First-principles data

According to SevenNet-0 (machine-learned potential), MnGa4 [Im-3m] (+3% [111] uniaxial strain) has an atomic volume of 17.8 Å3/atom.
At the DFT (LDA) level, α-Zr [P63/mmc] shows an atomic volume of 21.8 Å3/atom. In experiments on it, the volume is 23.28 Å³/atom (diffraction).
According to PET-MAD-S 1.6 (machine-learned potential), Cd3BiPAs2 [P-6m2] has an atomic volume of 30.1 Å3/atom.
At the SevenNet-0 (machine-learned potential) level, LaYCo4P4 [C2/m] ((001) biaxial strain, ε = -2%) shows an atomic volume of 14.3 Å3/atom.
According to DFT (PBE), Hf3ZrO8 [I-42m] ((100) biaxial strain, ε = +1.2%) has an atomic volume of 11.5 Å3/atom.
At the DFT (PBEsol) level, Ti2Sn [P63/mmc] (at 2.5 GPa) shows an atomic volume of 17.3 Å3/atom. Experiment gives Ti2Sn (P63/mmc) at ambient pressure a volume of 17.81 Å³/atom (diffraction).
According to DFT (PBEsol), Co2Ni3Si10 [I4/mmm] has an atomic volume of 12.7 Å3/atom.
According to DFT (r2SCAN), Zn3InAlO6 [R3m] (+1% [0001] uniaxial strain) has an atomic volume of 11.5 Å3/atom.
According to DFT (PBE), TiSn3O8 [Fmm2] (at 3 GPa) has an atomic volume of 27.2 Å3/atom.
At the DFT (LDA) level, inverse spinel Mg2SnO4 [Imma] shows an atomic volume of 11.4 Å3/atom.
According to MACE-MPA-0 (machine-learned potential), MnP-type NiSi [Pnma] ((001) biaxial strain, ε = -2.4%) has an atomic volume of 11.8 Å3/atom. In the lab, unstrained NiSi (Pnma) shows a volume of 12.10 Å³/atom (diffraction).
At the r2SCAN+rVV10 level, SnGe4SeTe4 [Cm] shows an atomic volume of 27.4 Å3/atom.
According to AM05, half-Heusler MgCuSb [F-43m] (+1.5% biaxial strain in the (001) plane) has an atomic volume of 20.3 Å3/atom. When unstrained MgCuSb (F-43m) is measured, the volume is 19.55 Å³/atom (diffraction).
At the DFT (PBE) level, SnS2 [P42/mnm] shows an atomic volume of 25.0 Å3/atom.
At the rev-vdW-DF2 level, GeSb2S4 [R3m] shows an atomic volume of 23.2 Å3/atom.
At the DFT (PBE) level, Sr2CuWO6 [I4/m] (-3% [100] uniaxial strain) shows an atomic volume of 12.8 Å3/atom. Experiment gives unstrained Sr2CuWO6 (I4/m) a volume of 12.32 Å³/atom (diffraction).
According to MACE-MPA-0 (machine-learned potential), FeB-type TiSi (-1.5% [010] uniaxial strain) has an atomic volume of 14.6 Å3/atom.
At the PBE+U level, LiNiVO4 [Imma] shows an atomic volume of 10.2 Å3/atom.
According to DFT (LDA), ScB3N4 [Pmm2] has an atomic volume of 8.9 Å3/atom.
At the DFT (r2SCAN) level, VP2 [P6/mmm] shows an atomic volume of 12.9 Å3/atom.
According to PBE+D3(BJ), TiSe2 [P63/mmc] (at 2 GPa) has an atomic volume of 20.3 Å3/atom. Experiment gives TiSe2 (P-3m1) at ambient pressure a volume of 21.80 Å³/atom (diffraction).
At the vdW-DF-cx level, willemite-II Si3N4 (at 8 GPa) shows an atomic volume of 9.5 Å3/atom. Experimentally, Si3N4 (P63/m) at ambient pressure has a volume of 10.39 Å³/atom (150 K, diffraction).
According to optB88-vdW, MoSSe [P63mc] has an atomic volume of 19.7 Å3/atom.
At the PET-OMat-S (machine-learned potential) level, Li2NbTaO6 [R3] shows an atomic volume of 11.6 Å3/atom.